Computed values

r2SCAN meta-GGA run on (0 0 1)-oriented PdAu surface in Pmma, No. 51 finished: WF = 5.38 eV
r2SCAN+rVV10 run on (1 1 0)-oriented TiNiAs surface in F-43m, No. 216, ISPIN = 1 finished: WF = 4.46 eV
r2SCAN meta-GGA run on RhBe in Pm-3m, (310) surface finished: WF = 4.45 eV
r2SCAN+rVV10 run on (0 0 1)-oriented LaNi₂Si₂ surface in I4/mmm, No. 139, ISPIN = 1 finished: WF = 1.88 eV
r2SCAN meta-GGA run on (1 3 0)-oriented CuPtSbS₂ surface in Cmc2₁, No. 36 finished: WF = 5.10 eV
r2SCAN meta-GGA run on (1 1 0)-oriented ZrMo₃ surface in Pm-3n, No. 223 finished: WF = 4.27 eV
r2SCAN meta-GGA run on (0 1 0)-oriented ZrGaSb surface in Cmcm, No. 63 finished: WF = 4.45 eV
r2SCAN+rVV10 run on (1 1 0)-oriented Ca₃SiO surface in Pm-3m, No. 221 finished: WF = 1.88 eV
r2SCAN meta-GGA run on LaNiSi2 in Cmcm, (100) surface, no spin finished: WF = 3.77 eV
r2SCAN meta-GGA run on (0001)-oriented Sr₄Pd₉Ag₄H₂ surface in R-3m, No. 166 finished: WF = 2.00 eV
DFT (PBE) run on (0001)-oriented BaCu surface in P6₃/mmc, No. 194 finished: WF = 2.42 eV; vs experiment: BaCu (P63/mmc): work function 2.5 eV
r2SCAN meta-GGA run on (2 1 0)-oriented CaRhSi surface in P2₁3, No. 198 finished: WF = 3.68 eV
r2SCAN meta-GGA run on LuTa8Ru in P4/nmm, (001) surface finished: WF = 3.32 eV
r2SCAN meta-GGA run on BaPtP in P-6m2, (11-22) surface finished: WF = 2.99 eV
r2SCAN+rVV10 run on (1 0 0)-oriented ScAu₂Ga surface in Fm-3m, No. 225 finished: WF = 4.47 eV
r2SCAN meta-GGA run on RaCuSi in P213, (110) surface finished: WF = 2.01 eV
r2SCAN meta-GGA run on (2 1 1)-oriented Nb₃Sb₄Te₃ surface in Im-3m, No. 229 finished: WF = 4.72 eV
DFT (PBE) run on VNi in P4/mmm, (110) surface, no spin finished: WF = 4.33 eV
DFT (PBE) run on (1 1 1)-oriented TiPt surface in Cmcm, No. 63 finished: WF = 4.28 eV
r2SCAN+rVV10 run on (0 0 1)-oriented NaRh₂ZnAs surface in I4/mmm, No. 139 finished: WF = 2.31 eV
r2SCAN meta-GGA run on (3 1 0)-oriented YSc₄CO₄ surface in I4/m, No. 87 finished: WF = 2.25 eV
r2SCAN meta-GGA run on (1 0 1)-oriented AcPt₂Sn₂ surface in I4/mmm, No. 139 finished: WF = 3.02 eV
r2SCAN+rVV10 run on (0001)-oriented KZnP surface in P6₃/mmc, No. 194 finished: WF = 1.35 eV
DFT (PBE) run on (0 0 1)-oriented K₂Th₅Si₁₂ surface in Immm, No. 71 finished: WF = 1.53 eV